{"compound": "trigonal HgCd5SSe5", "space_group": "P3m1", "method": "Stillinger-Weber (force field)", "isotropic shear modulus μ (Hill approximation) [GPa]": 30.11, "polycrystalline Young's modulus (Hill) [GPa]": 76.48, "elastic constant C11 [GPa]": 98.04, "elastic constant C12 [GPa]": 36.65, "elastic constant C13 [GPa]": 32.02, "elastic constant C33 [GPa]": 101.0}
{"compound": "CrFe4Rh", "space_group": "F-43m", "method": "LDA", "remark": "doubtful", "bulk elastic modulus [GPa]": 250}
{"compound": "monoclinic Ni3NbSi2", "space_group": "C2/m", "method": "PET-OMat-S (machine-learned potential)", "bulk elastic modulus [GPa]": 190}
{"compound": "B2 RuTi", "space_group": "Pm-3m", "system": "uniaxially strained by +1.5% along [111], zero transverse strain", "method": "MACE-MPA-0 (machine-learned potential)", "E(ε) − E(0) [meV atom⁻¹]": 3.296, "σ (uniaxial, tension positive) [GPa]": 4.700}
{"compound": "tetragonal NiCo4RhRu2", "space_group": "P4/mmm", "method": "MACE-MPA-0 (machine-learned potential)", "softest optical mode frequency at q = 0 (negative if unstable) [1/cm]": 115.8}
{"compound": "cubic trimanganese silicide", "space_group": "Pm-3n", "method": "GGA-PBEsol", "average volume per atom [A^3/atom]": 10.6, "lab value": "Mn3Si (Fm-3m): volume = 11.71 Å³/atom (diffraction)"}
{"compound": "orthorhombic PdW4", "space_group": "Fmmm", "method": "MACE-MPA-0 (machine-learned potential)", "remark": "without LO-TO splitting", "highest optical phonon frequency at Γ [1/cm]": 178}
{"compound": "hexagonal molybdenum diselenide", "space_group": "P-6m2", "system": "external pressure of 1 GPa", "method": "HSE06+D3", "relative volume variation [%]": -2.657}
{"compound": "orthorhombic Au4Ag3InCo2", "space_group": "Amm2", "method": "r²SCAN", "remark": "not the ground state", "enthalpy of formation [eV atom⁻¹]": 0.03}
{"compound": "Co4PdPt", "space_group": "Cm", "system": "on the lattice of Co4PdNi", "method": "HSE06", "density of states within about 0.2 eV of the Fermi energy [states/eV per atom]": 0.331, "degree of spin polarisation around EF [%]": -36.34, "largest single-site spin moment (m_max) [μ_B]": 2.112}
{"compound": "tetragonal Mn4WTi5", "space_group": "P4/mmm", "system": "external pressure of 12 GPa", "method": "TASK", "density of states within about 0.2 eV of the Fermi energy [states/eV per atom]": 0.962}
{"compound": "rhombohedral ordered In0.25Ga0.75Ni", "space_group": "R-3m", "method": "r²SCAN-L", "calculated band-gap energy [eV]": 0.00}
{"compound": "monoclinic InAlGaPdIr2Ta3", "space_group": "Pm", "system": "under uniaxial strain of -1.5% in the [001] direction", "method": "GGA-PBEsol", "density of states within about 0.2 eV of the Fermi energy [states/eV per atom]": 0.462, "E(ε) − E(0) [meV atom⁻¹]": 2.794, "σ (uniaxial, tension positive) [GPa]": -3.618}
{"compound": "orthorhombic strontium stannate", "space_group": "Imma", "system": "+2% (100) biaxial strain", "method": "rigid-ion Morse (force field)", "average volume per atom [A^3/atom]": 13.8, "lab value": "unstrained SrSnO3 (Pnma): volume = 13.13 Å³/atom (diffraction)"}
{"compound": "Nb6AgAu3", "space_group": "Amm2", "method": "PET-OMat-S (machine-learned potential)", "softest optical mode frequency at q = 0 (negative if unstable) [1/cm]": 44.46}
{"compound": "tetragonal IrCr5", "space_group": "P4/mmm", "method": "GGA-PBEsol", "density of states within about 0.2 eV of the Fermi energy [states/eV per atom]": 1.016, "degree of spin polarisation around EF [%]": 6.79, "largest single-site spin moment (m_max) [μ_B]": 0.413, "orbital magnetic moment μL of the most magnetic species [μ_B]": 0.001}
{"compound": "rhombohedral WNb4Se10", "space_group": "R3m", "system": "+3% (0001) biaxial strain", "method": "rVV10", "density of states within about 0.4 eV of the Fermi energy [states/eV per atom]": 0.653, "E(ε) − E(0) [meV atom⁻¹]": 21.04, "average of the two in-plane principal stresses (tension taken as positive) [GPa]": 4.831}
{"compound": "NaAg3HfS4", "space_group": "Ima2", "method": "r²SCAN", "me* [m0]": 0.46}
{"compound": "P", "space_group": "P2/m", "method": "LDA", "density of states within about 0.4 eV of the Fermi energy [states/eV per atom]": 0.062}
{"compound": "tetragonal Pt4CaSrSb4", "space_group": "P4mm", "system": "+4.5% (001) biaxial strain, out-of-plane dimension fixed", "method": "r²SCAN", "remark": "doubtful", "density of states within about 0.2 eV of the Fermi energy [states/eV per atom]": 0.509, "E(ε) − E(0) [meV atom⁻¹]": 51.08}
{"compound": "orthorhombic AlFe5Ti6", "space_group": "Immm", "method": "SevenNet-0 (machine-learned potential)", "isotropic shear modulus μ (Hill approximation) [GPa]": 28.11, "polycrystalline Young's modulus (Hill) [GPa]": 80.18, "ν (Hill average)": 0.426, "longitudinal sound velocity vl (polycrystalline) [km s⁻¹]": 5.962, "transverse acoustic velocity vT in polycrystalline form [km s⁻¹]": 2.141, "θD from the mean sound velocity [K]": 304.9}
{"compound": "monoclinic C5FeS5", "space_group": "C2/c", "method": "rVV10", "remark": "without LO-TO splitting", "highest optical phonon frequency at Γ [1/cm]": 1370}
{"compound": "AgHg2GaS2Se2", "space_group": "Cm", "method": "r²SCAN", "enthalpy of formation [eV atom⁻¹]": -0.35}
{"compound": "monoclinic Ag2B2SSe3", "space_group": "C2", "system": "C2 ordering, 33% unlike pairs", "method": "DD-r²SCANH", "calculated band-gap energy [eV]": 2.75}
{"compound": "hexagonal NiCo4Fe", "space_group": "P6/mmm", "method": "GGA-PBEsol", "remark": "doubtful", "MAE (positive for easy axis) [meV atom⁻¹]": -0.115, "magnetocrystalline anisotropy constant K (K > 0 for an easy axis) [MJ/m³]": -1.722}
{"compound": "cubic holmium digallide", "space_group": "Fd-3m", "method": "MACE-MPA-0 (machine-learned potential)", "isotropic shear modulus μ (Hill approximation) [GPa]": 41.27, "polycrystalline Young's modulus (Hill) [GPa]": 102.5, "elastic constant C11 [GPa]": 132.6, "elastic constant C12 [GPa]": 32.89, "elastic constant C44 [GPa]": 36.37, "ν (Hill average)": 0.242}
{"compound": "monoclinic Cd6S2SeTe3", "space_group": "Cm", "system": "-2% (001) biaxial strain", "method": "r²SCAN", "calculated band-gap energy [eV]": 0.76}
{"compound": "C6Cl6", "space_group": "P21/c", "method": "HSE06+D3(BJ)", "remark": "doubtful: it includes the strain energy of another functional's geometry", "enthalpy of formation [eV atom⁻¹]": -0.11, "lab value": "formation enthalpy = -127.6 kJ/mol, or -0.1102 eV/atom (298 K, quoted from CRC Handbook)"}
{"compound": "trigonal Al3Cu5Ag4", "space_group": "P3m1", "method": "EAM (force field)", "remark": "without LO-TO splitting", "highest optical phonon frequency at Γ [1/cm]": 251}
{"compound": "rhombohedral ordered Mg0.8Zn0.2Se", "space_group": "R-3m", "method": "SevenNet-l3i5 (machine-learned potential)", "softest optical mode frequency at q = 0 (negative if unstable) [1/cm]": 28.48}
{"compound": "CsKMg2BiSb", "space_group": "Aem2", "method": "PET-MAD-S 1.6 (machine-learned potential)", "isotropic shear modulus μ (Hill approximation) [GPa]": 12.46, "polycrystalline Young's modulus (Hill) [GPa]": 30.30, "ν (Hill average)": 0.216, "longitudinal sound velocity vl (polycrystalline) [km s⁻¹]": 2.828, "transverse acoustic velocity vT in polycrystalline form [km s⁻¹]": 1.703, "θD from the mean sound velocity [K]": 170.6}
{"compound": "cubic Al4CoCdO8", "space_group": "F-43m", "method": "GGA-PBEsol", "enthalpy of formation [eV atom⁻¹]": -2.43}